First-principles data

Formula & Space group & System & Method & Remark & Theoretical band gap [eV] & measured \\
\hline
AlGaTe₂Se & Cmc2₁ & - & DD-r2SCANH & - & 1.54 & - \\
In₄Al₃P₇ (indium aluminum phosphide) & R3m & - & SOGGA11 & - & 0.74 & - \\
B1 CaPo & - & - & DFT-HSE06 & - & 2.11 & - \\
ZnAg₂GeTe₄ & I4̄2m & - & DFT-HSE06 & doubtful & 0.37 & - \\
ordered KLiSe₀.₅S₀.₅ & Imma & - & vdW-DF-cx & - & 3.00 & - \\
B3 AlAs & - & - & DD-RSH-CAM & - & 2.15 & band gap = 2.15 eV (300 K) \\
MgZn₂O₃ (magnesium zinc oxide) & P3m1 & pressure: 10 GPa & GLLB-SC & - & 3.31 & MgZn2O3 (alloy, P63mc): band gap = 3.99 eV (film, optical transmission) \\
VPd2Zn & Cmmm & - & DFT-HSE06 & - & 0.00 & - \\
RbCdP (rubidium cadmium phosphide) & P6̄m2 & - & DFT-HSE06 & - & 0.82 & - \\
TiW₂Si₂C₅ & R3m & - & HSE12s+SOC & - & 0.00 & - \\
Y-Sc-Al compound Y₂ScAl₆ & P6/mmm & - & optB88-vdW & - & 0.00 & - \\
ordered Ge₀.₆₂₅Si₀.₃₇₅ & R3m & uniaxial [112̄0] strain of -1.2% & optB86b-vdW & - & 0.42 & - \\
In₂Ba₃O₅Se & P4/mmm & - & DFT-PBEsol & - & 0.39 & - \\
ordered Ga₀.₂₅Al₀.₇₅N & P4̄3m & under biaxial strain of -0.75% in the (001) plane & evGW0@r2SCAN & - & 5.06 & Ga0.25Al0.75N (alloy, wurtzite, P63mc): band gap = 5.25 eV (film, 300 K, deep-UV photoluminescence) \\
CaPtO₃ (calcium platinum oxide) & Cmcm & - & DFT-HSE06 & - & 3.02 & - \\
HgNO₂ & P2₁/c & pressure: 6 GPa & HSE06+D3(BJ) & - & 2.44 & - \\
Li-Nb-Fe-Sn compound LiNbFeSn & F4̄3m & - & DFT-HSE06 & - & 1.19 & - \\
Rb2NaAlF6 & P-3m1 & - & DFT-HSE06 & - & 8.13 & - \\
MgBaPH & P6₃mc & - & EV93 & - & 1.68 & - \\
Sc-Mn-Fe compound ScMnFe₄ & F4̄3m & - & DFT-HSE06 & - & 0.00 & - \\
ordered Mg₀.₂₅Zn₀.₇₅S & P4̄3m & - & HISS+SOC & - & 4.10 & Mg0.25Zn0.75S (alloy, P63mc): band gap = 3.95 eV (film, 300 K, optical transmission) \\
ScInS3 & P21/m & +0.75% uniaxial strain along [010] & HSE06+D3 & - & 2.82 & - \\
NbBSe & R3̄m & +1.5% [11̄00] uniaxial strain, lateral dimensions fixed & v2-sregTM & - & 0.00 & - \\
Pt-Pd-Au compound PtPd₂Au & P4/mmm & - & DFT-HSE06 & - & 0.00 & - \\
InZr₄N₂S & P6̄m2 & - & DFT-HSE06 & - & 0.00 & - \\
stannite SnCu₂BeS₄ & - & - & PBEsol+D3 & - & 0.00 & - \\
HfZrTiS₆ (hafnium zirconium titanium sulfide) & P312 & - & HSE06+D3(BJ) & - & 1.07 & - \\
SrPbFeTaO6 & F-43m & - & DFT-HSE06 & not the ground state & 3.00 & - \\
ordered Ba₀.₅Sr₀.₅ZrO₃ & Imm2 & at the lattice parameters of BaSrPb₂O₆ & DFT-PBEsol & - & 3.32 & - \\
ordered In₀.₂₅Ga₀.₂₅Al₀.₅N & R3̄m & pressure: 10 GPa & DFT-HSE06 & - & 3.71 & - \\
Mg5Au & P4/mmm & - & optB88-vdW & - & 0.00 & - \\
TaLaSrBaO₆ & Cm & - & RS-DDH & - & 5.87 & - \\